CaIn<sub>2</sub>Se<sub>4</sub> (calcium indium selenide) in #97 | r²SCAN+rVV10 | volume: 27.3 Å³ per atom
C16H14N4O5 in P-1 | r²SCAN+rVV10 | volume: 9.4 Å³ per atom
Ba2UCd2As4 in C2/m | r²SCAN+rVV10 | volume: 27.6 Å³ per atom
PtCuSb<sub>4</sub> (platinum copper antimonide) in #14 | DFT (r2SCAN) | volume: 22.8 Å³ per atom
BaSrS2 in P63/mmc | r²SCAN+rVV10 | volume: 29.6 Å³ per atom
S<sub>2</sub>Te<sub>2</sub>Y<sub>3</sub> in #12 | r²SCAN+rVV10 | volume: 27.6 Å³ per atom
MnCuAu intermetallic in #107 | DFT (r2SCAN) | volume: 14.7 Å³ per atom
UPb3 in Pm-3m | DFT (r2SCAN) | volume: 28.7 Å³ per atom; vs lab value: volume 27.49 Å³/atom (diffraction)
B<sub>2</sub>Ga<sub>2</sub>K<sub>2</sub>O<sub>7</sub> in #150 | DFT (r2SCAN) | volume: 14.2 Å³ per atom; vs lab value: volume 14.15 Å³/atom (diffraction)
GdAg2FeO4 in P-3m1 | r²SCAN+U | volume: 14.9 Å³ per atom
Zr2At5Cl in Amm2 | r²SCAN+rVV10 | volume: 39.6 Å³ per atom
La<sub>2</sub>Cu<sub>3</sub>InGa<sub>4</sub> intermetallic in #115 | DFT (r2SCAN) | volume: 19.4 Å³ per atom
RbAuInCl6 in C2 | r²SCAN+rVV10 | volume: 30.1 Å³ per atom
Y<sub>6</sub>Mg<sub>5</sub>Ge (yttrium magnesium germanide) in #65 | DFT (r2SCAN) | volume: 26.4 Å³ per atom
Li5BiSi2O8 in C2 | DFT (r2SCAN) | volume: 11.4 Å³ per atom
Y2Cu4GeSi3 in P-4m2 | DFT (r2SCAN) | volume: 15.9 Å³ per atom
α-ThSi2-type LaSi2 in I41/amd | DFT (r2SCAN) | volume: 21.9 Å³ per atom
Fr<sub>3</sub>NbF<sub>7</sub> (francium niobium fluoride) in #8 | DFT (r2SCAN) | volume: 23.6 Å³ per atom
Ca2Pt4Ga3As in P-4m2 | DFT (r2SCAN) | volume: 18.7 Å³ per atom
huntite-type B<sub>4</sub>O<sub>12</sub>Sc<sub>3</sub>Y | DFT (r2SCAN) | volume: 10.8 Å³ per atom
PdInTe<sub>4</sub> (palladium indium telluride) in #12 | r²SCAN+rVV10 | volume: 27.3 Å³ per atom
ZrNi<sub>5</sub>P (zirconium nickel phosphide) in #123 | DFT (r2SCAN) | volume: 12.4 Å³ per atom
beta-YAl3 in R-3m | DFT (r2SCAN) | volume: 19.4 Å³ per atom
Cs3In2H4 in C2/c | r²SCAN+rVV10 | volume: 30.2 Å³ per atom